Computed values

- Ni<sub>2</sub>AgSi, (110)-oriented film, ca. 8 Å thick, in the ordered crystal's own setting, outermost Ag sites occupied by Au: GGA-PBEsol mean density of states in a window of roughly ±0.2 eV centred on E<sub>F</sub> 0.511 states/eV per atom
- LuCuAl (P-62m, #189), (10-10)-oriented surface, 18.1 Å thick layer: HSE vacuum work function 3.47 eV
- CuAl<sub>2</sub>AsSe<sub>2</sub> (I-4m2, #119), antimony-on-selenium substitution (SbSe), 1/10 substitution: GGA-PBEsol net μ<sub>spin</sub> per cell 0.926 Bohr magnetons, largest atomic spin magnetic moment 0.136 Bohr magnetons
- BaEr<sub>2</sub>NiO<sub>5</sub> (Immm, #71), (100)-oriented surface, 3.7 Å thick layer: GGA-PBEsol computed band-gap energy 0.18 eV
- AgInGeS₄ (I4̄): B1WC computed max. energy gap near E<sub>F</sub> 2.647 eV, computed energy of the lowest unoccupied state relative to the highest occupied state 2.647 eV
- Ti<sub>3</sub>Ru<sub>2</sub>Cu (P4/mmm, #123): PET-OMAD-S (machine-learned potential) enthalpy of formation -0.49 eV per atom
- thortveitite (Sc<sub>2</sub>Si<sub>2</sub>O<sub>7</sub>): r²SCAN volume 11.6 Å^3/atom; vs experimental value: volume 11.47 Å³/atom (diffraction)
- KGdTe<sub>4</sub> (P4/nbm, #125), (100)-oriented surface, 13.5 Å thick layer: GGA-PBEsol largest atomic spin magnetic moment 6.985 Bohr magnetons